Calculated properties

compound; space group; case; experiment; theory; remark; calculated lowest direct bandgap [eV]
Cu2InGaO4; C2/m; -; -; PBE0; -; 2.905
potassium hexabromoselenate(IV); Fm-3m; -1% [111] uniaxial strain; -; HSE06@PBE; -; 2.705
SnC3; P-4m2; -; -; LDA; -; 0.581
LiNbO2; P63/mmc; -; -; GLLB-SC; -; 2.347
Zr3Si3N8; P-6; on the lattice of Ge3Si3N8; -; HSE06@PBE; -; 2.114
Sr5SnO6; -; sheet; -; HSE06@PBE; -; 1.866
Na2TaNbO6; Amm2; +1.6% [010] uniaxial strain; -; HSE06@PBE; -; 4.465
β-gallium monoselenide; -; (0001) in-plane biaxial strain of +2.4%, no out-of-plane cell relaxation; unstrained GaSe (P63/mmc): smallest direct gap = 1.97 eV (powder, diffuse reflectance); HSE06@PBE; -; 1.092
WMoSe4; -; sheet, +0.75% uniaxial strain along a shortest lattice vector; -; HSE06; doubtful: the k-points may have missed a band edge, or a crossing of bands; 2.102
lead zirconate titanate 50/50; P4mm; -; -; HSE03; -; 3.707
AuAsP2O7; C2; using the AuSbP2O7 cell parameters; -; PBE0@PBE; -; 4.681
stannous selenide; -; 2D form, +1.2% equibiaxial in-plane strain; -; LDA (VWN); -; 0.990
hafnium zirconate; Pc; +1% [100] uniaxial strain; -; PBE0@PBE; -; 6.468
SiO2; Pna21; +3% biaxial strain in the (001) plane; unstrained SiO2 (P42/mnm): optical gap = 8.75 eV (single crystal, 290 K, optical absorption threshold); SCAN; -; 5.987
Ga5AlAs6; P3m1; -1.6% uniaxial strain along [1-100]; -; HSE06@PBE; -; 0.952
Ga2TeSe; P3m1; +0.8% biaxial strain in the (0001) plane; GaTe0.5Se0.5 (alloy, monoclinic, C2/m): band gap = 1.8 eV (nanostructure, photoluminescence); r²SCAN+D3(BJ); -; 0.561
Ga3PAs2; P3m1; -; -; PBE0; -; 2.556
BaPbZr2O6; Amm2; at 3 GPa; -; r2SCAN; -; 4.354
Na4BaS2Br2; P4/mmm; using the Na4BaS2I2 cell parameters; -; GW (G₀W₀@PBE); -; 3.763
In3GaN4; Pm; +3% uniaxial strain along [010], other dimensions held; -; r2SCAN; -; 0.276
lithium bismuthate; R-3; -; LiBiO3 (Pccn): band gap = 1.63 eV; PBE0@PBE; -; 3.463
Sc2GaN3; I4/mmm; -; -; PBEsol; -; 0.375
hafnium(IV) silicate; P2_1/c; -; -; r2SCAN; -; 3.670
zirconium(IV) selenide; -; 2D form; -; r2SCAN; -; 1.458
MgZnO2; P3m1; -0.5% [1-100] uniaxial strain; MgZnO2 (alloy, P63mc): band gap = 4.5 eV (film); HSE06@PBE; -; 3.458
zinc monoselenide; -; -; band gap = 2.67 eV (zincblende); PBE+D3; -; 1.321
SrPbTi2O6; P4/mmm; -; -; HSE06; -; 3.394
Ge3Si; P3m1; -; -; B3LYP; -; 1.250
HgZnS2; P3m1; -1% biaxial strain in the (10-10) plane; -; HSE06@PBE; -; 1.475
Ga5AlSb6; Cm; -; -; PBEsol; -; 0.158
SnSi4Ge5; I-4m2; -3.6% biaxial strain in the (001) plane; -; HSE06; -; 0.941
Zr2O3S; Pmm2; -; -; HSE06@PBE; -; 3.394